Calculated properties

Calculations on KCu₄AsS₄ (P2₁) (geometry optimized with r2SCAN) with B3LYP (remark: it relaxed far from the starting structure) yield a calculated minimum direct energy gap of 2.73 eV.
In the lab, NaSbS2 (alloy, Fm-3m) shows a smallest direct gap of 2.0 eV (film, optical absorption). With HSE06, we obtain for monoclinic sodium antimony disulfide (C2/c) a calculated minimum direct energy gap of 1.69 eV.